Simulation summary

Ba2Ge (space group #225); HSE06; calculated E_g 0.35 eV
Ni2CuZn (space group P4/mmm); r2SCAN; volume per atom 11.2 A^3/atom
TiWFe4Al2 (space group #123); r2SCAN; heat of formation -0.24 eV atom⁻¹
Sm12ScPd11AgSn11 (space group #38); r2SCAN; heat of formation -0.92 eV atom⁻¹
ordered W0.75Mo0.25S2(0001) surface (space group #187); r2SCAN+rVV10; semilocal electron affinity χ = E_vac − E_C 4.31 eV; ionization potential (semilocal DFT) 5.13 eV
LaAsS (space group #62); r2SCAN+rVV10; decomposition energy ΔE_d (compound minus competing phases) -103 meV/atom
Bi2Zr5O13 (space group #14); PBEsol; magnetic moment 0.00 μ_B/atom
La4Ta2O11 (space group #86); r2SCAN; heat of formation -3.58 eV atom⁻¹
Ba2CdMnO4 (space group P3121); r2SCAN+U; heat of formation -2.25 eV atom⁻¹
CaMg2Pt(010) surface (space group #62); r2SCAN; surface energy σ 0.86 J/m2
Tl3BiO3 (space group #2); r2SCAN+rVV10; interlayer sliding barrier 7.32 meV/Å²
ordered CuSe0.5S0.5(100) surface (space group #33); r2SCAN; surface energy σ 0.45 J/m2
Gd6Al9SiO23N (space group #5); r2SCAN; density ρ 5.99 g/cm³; decomposition energy ΔE_d (compound minus competing phases) 16 meV/atom; cohesion energy 6.69 eV atom⁻¹
B3AsO6 (space group #5); r2SCAN+rVV10; heat of formation -2.25 eV atom⁻¹
Ca3Hf2O7 (space group #36); G0W0@r2SCAN; calculated E_g (G0W0) 7.01 eV
Hf12O23 (space group #1); DD-r2SCANH with spin-orbit coupling; calculated E_g 3.15 eV
tellurantimony (antimony telluride); optB88-vdW; heat of formation -0.11 eV atom⁻¹; vs expt.: formation enthalpy -58.9 kJ/mol, or -0.122 eV per atom (at 298 K, by electromotive force measurements)
Ti3Pt2C2 (space group P2/m); r2SCAN; heat of formation -0.84 eV atom⁻¹
Ge4Si4B9As8N9 (space group #156); r2SCANh; heat of formation -0.77 eV atom⁻¹
Ti16NiPt16Ge16 (space group #217); r2SCAN; volume per atom 17.2 A^3/atom
HgIn2SnP4 (space group P-42m); r2SCAN+rVV10; weighted surface energy of the Wulff shape 0.83 J/m2; Wulff area ratio A_{hkl}/A_total for the dominant form 32 %; flatness of the Wulff construction 1; elongation ratio of the Wulff shape 1.09; sphericity (Wulff construction) 0.97; E_f of a 5 nm nanoparticle -0.003 eV atom⁻¹
ZrTi8O6(102) surface (space group #10); r2SCAN; work function Φ 3.42 eV
silver orthosilicate (Ag4SiO4) (space group #86); r2SCAN; magnetic moment 0.00 μ_B/atom
SrCa3Hf4O12 (space group #161); r2SCAN; volume per atom 13.2 A^3/atom